Simulation summary

Calculations on Li_Sr in Sr2ZnPdO5 [No. 36] (on the 4a site, fractional coordinates 0, 0.1, 0) with r2SCAN with HSE06 band edges yield a transition level above valence band (+1/-1) of 0.77 eV and a transition level below conduction band (+1/-1) of 1.15 eV.

With r2SCAN with HSE06 band edges, we obtain for interstitial H in Ti(SeO3)2 [P21/c] a zero phonon line (hole capture at charge 0) of 3.37 eV, a relaxation energy (hole capture at charge 0) of 0.76 eV, a mean phonon energy (hole capture at charge 0) of 91 meV, a lower bound on the Huang Rhys factor (hole capture at charge 0) of 8.3, a classical barrier to nonradiative capture (hole capture at charge 0) of 2.27 eV and an emission peak if radiative (hole capture at charge 0) of 2.62 eV.

With HSE, we obtain for Hf_i diffusion in alumina [No. 12] (θ-phase, +2 charge state) (remark: r2SCAN's barrier changed by +0.30 eV from the smaller supercell to the larger, so it may not be converged in the cell's size) a migration barrier (along [0 1 0]) of 2.70 eV.

With r²SCAN, we obtain for a dilute Nb impurity in Cr5Ge3 [No. 140] (remark: it replaces Cr; with a chemical potential of -0.02 eV for the replaced atom) a heat of solution from its element of -0.78 eV.

With r2SCAN+rVV10, we obtain for the (11-2) surface of (H3O)2ZrF6 [C2/c] (ending in F over F, H and F) a tensile surface stress averaged over directions of 0.3 N/m.

Calculations on the (Fe_i–Au_Si) defect complex in diamond cubic silicon with r²SCAN yield a binding energy (positive if they attract) (Au_Si(0) + Fe_i(+1) → Au_Si–Fe_i(+1)) of 0.91 eV, a binding energy (positive if they attract) (Au_Si(-1) + Fe_i(+1) → Au_Si–Fe_i(0)) of 1.17 eV and a binding energy (positive if they attract) (Au_Si(-1) + Fe_i(0) → Au_Si–Fe_i(-1)) of 0.70 eV.

Calculations on C_O in Te2SO7 [No. 31] (on the 2a site, fractional coordinates 0, 0.36, 0.22) with r2SCAN+rVV10 with HSE06 band edges (remark: The perfect crystal gains by a distortion that a defect or a carrier set off in another calculation, so it is probably unstable at 0 K, and these numbers are for the undistorted form) yield a transition level above valence band (-1/-2) of 2.43 eV and a transition level below conduction band (-1/-2) of 2.02 eV.

With r2SCAN with HSE06 band edges, we obtain for Li_Sr in SrCa3O4 [No. 221] (remark: further charges may be stable) a transition level above valence band (0/-1) of 0.91 eV and a transition level below conduction band (0/-1) of 4.11 eV.

With r²SCAN, we obtain for Ba2Ge(100) surface [No. 62] (terminated by Ba over Ba and 2 Ge, from the bulk band edges) (remark: The ionisation energy lies outside the usual range, so it may be wrong) an electron affinity of 1.60 eV.

With r2SCAN+rVV10, we obtain for EuCl2·2H2O [No. 15] an energy above hull of 0.0 meV/atom, a cohesive energy of 3.91 eV/atom and a density of 3.71 g/cm³.

Calculations on orthorhombic cesium lead bromide(001) surface (terminated by Br over Cs, from the bulk band edges) with HSE yield an ionization energy of 6.41 eV. As measured, CsPbBr3 (Pnma) has an ionisation energy of 5.8 eV (film).

With r2SCAN with HSE06 band edges, we obtain for Sn_In in CuInSiS4 [No. 82] an emission width at 300 K (hole capture at charge 0) of 0.37 eV.

Calculations on the (V_Si–V_Ge) defect complex in zinc-blende SiGe (ordered arrangement of the alloy atoms) with HSE (remark: v_Ge–v_Si can rearrange into a lower defect; another spin is within 0.1 eV) yield a net spin moment (charge -1) of 1 μB and a net spin moment (charge -2) of 2 μB.

With r²SCAN, we obtain for a self-trapped hole in SrY2Si3O10 [P-1] a trapping energy of 1.02 eV, a level above valence band of 2.40 eV, a distortion energy of 1.38 eV and a hopping barrier of 0.44 eV.

Calculations on a statistically disordered mixed crystal of Cu2CdSiSe3.583S0.417 [No. 31] with r²SCAN yield a mean nearest neighbour distances (Cu–Se) of 2.42 Å, a mean nearest neighbour distances (Cu–S) of 2.29 Å, a mean nearest neighbour distances (Cd–Se) of 2.66 Å, a mean nearest neighbour distances (Cd–S) of 2.59 Å, a mean nearest neighbour distances (Si–Se) of 2.30 Å and a mean nearest neighbour distances (Si–S) of 2.16 Å.

Calculations on a statistically disordered mixed crystal of Ta1−xWx (x = 0.5) [No. 229] with r²SCAN yield a volume of 16.8 Å³/atom.

With r²SCAN, we obtain for Ti3W(100) surface [No. 225] (terminated by 2 Ti over TiW and, on the other side, terminated by TiW over 2 Ti) a mean surface energy of 2.11 J/m² and a mean tensile surface stress averaged over directions of 2.1 N/m.

Calculations on Al_B in hexagonal boron nitride (Δμ at the growth limit of lowest defect ΔH_f) with r2SCAN+rVV10 with HSE06 band edges (remark: further charges may be stable) yield a formation energy with Fermi level in mid gap of 2.95 eV.

Calculations on Cu2HgSiTe3S(11-1) surface [No. 8] (terminated by half a layer of Hg over S, from the bulk band edges) with HSE yield an ionization energy of 5.04 eV.

Calculations on the (001) surface of Cu2Te2O5Cl2 [P-4] (ending in Cu2O2 over 2 Cl, from the bulk band edges) with HSE yield an ionization energy of 7.93 eV.

With r2SCAN with HSE06 band edges, we obtain for O_i in delafossite silver aluminate [No. 166] (remark: further charges may be stable) a unpaired electrons (charge 0) of 0.00, a unpaired electrons (charge -1) of 1 and a unpaired electrons (charge -2) of 0.00.

Calculations on AgTe3(211) surface [No. 229] (terminated by half a layer of Te over AgTe) with r2SCAN+rVV10 yield a tensile surface stress averaged over directions of 0.5 N/m.

With r²SCAN, we obtain for the (001) surface of La2Cu2O5 [C2/c] (ending in Cu over CuO2, from the bulk band edges) an ionization energy of 5.17 eV.

With HSE, we obtain for monoclinic lithium manganese sulfate(010) surface (terminated by O (out of LiO2) over SO, LiO (out of LiO2) and O, from the bulk band edges) an ionization energy of 8.76 eV.